Calculated properties

* MgO (magnesium oxide) in Fm$\bar{3}$m: DFT-PBE bulk modulus 152 GPa; vs measured: bulk modulus = 160 GPa (cubic)
* W2MoO9 in Cmmm, +3% uniaxial strain along [001]: DFT-PBE longest distance from O to its first shell of neighbours 1.972 Å, mean transverse strain -0.197 %
* ReMo$_3$S$_8$ in P$\bar{6}$m2, ε$_{biax}$ = +2% in the (0001) plane: PBE+D3(BJ) energy relative to the unstrained cell 7.311 meV/atom, mean in-plane stress, positive in tension 3.846 GPa
* V$_3$NbO$_8$ in Cmmm: MACE-MPA-0 (machine-learned potential) bulk modulus 194 GPa
* ordered Hf$_{0.5}$Zr$_{1.5}$NbN$_3$ in P3m1: DFT-PBEsol lattice constant a 3.179 Å, lattice constant c 15.47 Å, density 8.855 g/cm³, mean distance to the nearest neighbour 2.233 Å
* Ga3AlP4 in Cm: GW (G0W0 from PBE) calculated smallest direct gap 2.166 eV
* rutile-type silica: non-SCC DFTB (tight binding) energy relative to the P213 structure 155.8 meV/atom
* Co$_2$SrAs$_2$ in I4/mmm, +4.5% [001]/[110] shear strain: DFT-PBE density of states within about 0.2 eV of the Fermi level 0.684 states/eV per atom, spin polarisation near the Fermi level 28.52 %, largest spin moment on one atom 0.446 μB
* Ba2SnTiO6 in P4mm: GLLB-SC mean electron mass 0.54 m_e
* CO2 in P42/mnm: r2SCAN+D3(BJ)-ATM energy relative to the P6222 structure 820.4 meV/atom
* CuAlO$_2$ (cuprous aluminate) in P3m1: DFT-PBEsol energy of formation -1.69 eV/atom
* rutile SnO2 in P42/mnm, -2% biaxial strain in the (001) plane: rigid-ion Morse (force field) energy relative to the unstrained cell 12.69 meV/atom, mean in-plane stress, positive in tension -8.709 GPa
* BiAuHg$_2$ in F$\bar{4}$3m, 6 GPa: PET-OMat-S (machine-learned potential) volume 22.5 Å³/atom
* SMoO$_6$ in P42$_1$2: DFT-r2SCAN energy of formation -1.11 eV/atom
* ScLaSi$_2$O$_7$ in C2, ε$_{biax}$ = +2.4% in the (010) plane, all other strains zero: DFT-PBE mean electron mass 2.93 m_e
* CoLi$_4$F$_7$ in F$\bar{4}$3m, ε$_{biax}$ = +0.75% in the (001) plane: DFT-PBE (remark: doubtful: the cells may differ in a second way, such as a distortion that only some of them made, so their differences needn't come from the stated change) density of states within about 0.4 eV of the Fermi level 0.308 states/eV per atom, spin polarisation near the Fermi level -95.98 %, energy relative to the unstrained cell -1.738 meV/atom, mean in-plane stress, positive in tension 0.299 GPa
* TaSi$_5$Ge$_6$ in P$\bar{4}$m2, 2 GPa: PET-OMat-S (machine-learned potential) volume 22.0 Å³/atom
* ordered Hf$_{0.75}$Zr$_{0.25}$O$_2$ in P$\bar{4}$2m, -3% strain applied along the [001] axis: HSE06@PBE calculated band gap 6.10 eV
* VTiS$_4$ in P$\bar{3}$m1, ε$_{biax}$ = -0.8% in the (0001) plane: PBE+D3(BJ) lattice constant a 3.233 Å, lattice constant c 11.12 Å, density 3.746 g/cm³, mean distance to the nearest neighbour 2.368 Å, shortest distance from Ti to its first shell of neighbours 2.383 Å, longest distance from Ti to its first shell of neighbours 2.383 Å
* fcc silver, +2% [001] uniaxial strain, lateral dimensions fixed: revPBE+D3(BJ) density of states within about 0.2 eV of the Fermi level 0.261 states/eV per atom, mean Fermi velocity 14.38 10⁵ m/s, energy relative to the unstrained cell 2.354 meV/atom, uniaxial stress, positive in tension 2.624 GPa
* ordered Ta$_{0.5}$Nb$_{0.5}$N in P3m1: revTPSS (remark: doubtful: it includes the strain energy of another functional's geometry) energy of formation -0.72 eV/atom
* 2H-tantalum disulfide: PBE+D3(BJ) lattice constant a 3.300 Å, lattice constant c 11.74 Å, density 7.351 g/cm³, mean distance to the nearest neighbour 2.467 Å; vs measured: a = 3.317, c = 12.11 Å (powder XRD), density = 6.86 g/cm³ (hexagonal)
* LaVO3 in Pnma, -0.5% biaxial strain in the (001) plane: DFT-PBEsol calculated band gap 0.00 eV; vs measured: unstrained LaVO3 (Pnma): optical gap = 1.1 eV (at an unstated temperature)
* CrSb$_2$ (chromium diantimonide) in Fdd2, ε$_{biax}$ = -3% in the (010) plane: DFT-PBE net moment 0.00 μB/atom; vs measured: unstrained CrSb2 (I4/mcm): saturation moment per atom = 0.4 μB (saturation moment)